Simulation summary

Formula	Space group	System	experimental value	Method	Remark	Result
NaSrPbNbO6	F-43m	-	-	DD-PBE0	-	calculated smallest direct gap 3.722 eV
HgI2	R-3m	-	HgI2 (P42/nmc): band gap = 2.13 eV (300 K)	GW (G₀W₀@r2SCAN)	-	calculated smallest direct gap 2.121 eV
monoclinic C$_3$H$_5$AuIN	P2$_1$/m	-	-	HSE06+D3	-	calculated smallest direct gap 4.344 eV
orthorhombic Sr$_2$In$_2$Se$_5$	Ima2	-	-	r²SCAN	-	calculated smallest direct gap 0.534 eV
rhombohedral LiAg$_2$PCl$_6$	R3	under biaxial strain of -3% in the (0001) plane	-	HSE06+D3	-	calculated smallest direct gap 4.391 eV; energy relative to the unstrained cell 3.333 meV/atom; mean in-plane stress, positive in tension -0.515 GPa
hexagonal LiS	P6$_3$/mmc	under biaxial strain of +4.5% in the (0001) plane	-	MN15	-	calculated smallest direct gap 4.697 eV
monoclinic KBrCl$_6$	C2/m	-	-	revPBE0	-	calculated smallest direct gap 4.132 eV
tetragonal LuTaO$_4$	I4$_1$/amd	-	-	HSE	-	calculated smallest direct gap 5.954 eV; median energy of the optical transitions 10.77 eV
monoclinic PdSnTeSe$_3$	P2$_1$	+2% strain along the [010] axis, no transverse cell relaxation	-	HSE	-	calculated smallest direct gap 0.915 eV
triclinic C$_8$H$_6$F$_4$	P$\bar{1}$	-	-	r2SCAN+D4	-	calculated smallest direct gap 4.143 eV
orthorhombic SO$_2$	Aea2	under 1.5 GPa pressure	-	r2SCAN+D3(BJ)	-	calculated smallest direct gap 3.492 eV
monoclinic BaSeP$_2$O$_8$	C2/m	-	-	HSE	-	calculated smallest direct gap 4.546 eV
paraelectric BaAl$_2$O$_4$	-	-	BaAl2O4 (P63): band gap = 5.8 eV (approximate)	PBE0	-	calculated smallest direct gap 6.497 eV
monoclinic C$_{16}$H$_6$S$_6$	C2/c	under 0.5 GPa pressure	-	r2SCAN+D4	-	calculated smallest direct gap 1.818 eV
rock-salt RbF	-	+2% strain along the [110] axis, no transverse cell relaxation	unstrained RbF (rock salt, Fm-3m): band gap = 10.3 eV (mostly low-temperature values)	HSEsol	-	calculated smallest direct gap 7.642 eV
CF5NS2	P-1	-	-	HSE06+D3	-	calculated smallest direct gap 4.829 eV
monoclinic LiAs$_3$O$_8$	C2/m	-	-	B3PW91	-	calculated smallest direct gap 3.427 eV
Cs2Ca2AsSb	P4mm	-	-	HSE	-	calculated smallest direct gap 2.412 eV
layered LiNbO$_2$	-	[11$\bar{2}$0] axis strained uniaxially by -3.6%	-	HSE	-	calculated smallest direct gap 2.234 eV; hole mass (harmonic mean over directions) 0.683 m_e; energy relative to the unstrained cell 18.26 meV/atom; uniaxial stress, positive in tension -17.28 GPa
trigonal MgCd$_3$Zn$_2$S$_6$	P3m1	lattice fixed to that of MgCd$_3$Zn$_2$Se$_6$	-	DSH	-	calculated smallest direct gap 2.638 eV
Ga4Al3InAs6Sb2	Cm	+1.2% uniaxial strain along [100]	-	r²SCAN	-	calculated smallest direct gap 0.612 eV
SnPb5Se5Te	P3m1	-	-	HSE12s	-	calculated smallest direct gap 0.619 eV
monoclinic SnC$_2$O$_4$	C2/c	under biaxial strain of -1.5% in the (001) plane	-	r2SCAN+rVV10	-	calculated smallest direct gap 2.716 eV
triclinic Lu$_2$ScAuO$_6$	P$\bar{1}$	-	-	GGA-PBEsol	-	calculated smallest direct gap 2.016 eV
triclinic C$_4$H$_{12}$P$_{10}$S$_8$	P$\bar{1}$	under 2 GPa pressure	-	HSE06+D3	-	calculated smallest direct gap 1.268 eV; hole mass (harmonic mean over directions) 0.742 m_e
orthorhombic WGeO$_4$	Pnna	under biaxial strain of +2% in the (001) plane, other dimensions fixed	-	HSE	-	calculated smallest direct gap 2.259 eV
gahnite (ZnAl$_2$O$_4$)	-	[001]–[110] shear strain: +4.5%	-	GW (G₀W₀@r2SCAN)	-	calculated smallest direct gap 6.655 eV
InSbS3	P3m1	-	-	r2SCAN+SOC	-	calculated smallest direct gap 1.052 eV
monoclinic CuNbO$_3$	P2$_1$/c	under biaxial strain of -1% in the (001) plane	unstrained CuNbO3 (C2/m): smallest direct gap = 2.09 eV (powder, diffuse reflectance)	GW (G₀W₀@r2SCAN)	-	calculated smallest direct gap 1.317 eV; median energy of the optical transitions 4.879 eV
InAlSb2	R3m	-	-	rev-vdW-DF2	doubtful: the gap is so narrow that the bands may be crossed or inverted	calculated smallest direct gap 0.143 eV
LaTaO4	Cmc21	+1.5% shear strain between [001] and [100]	-	r²SCAN	-	calculated smallest direct gap 3.933 eV
WS$_2$	-	ultrathin sheet, +0.5% in-plane biaxial strain	-	HSE	-	calculated smallest direct gap 2.175 eV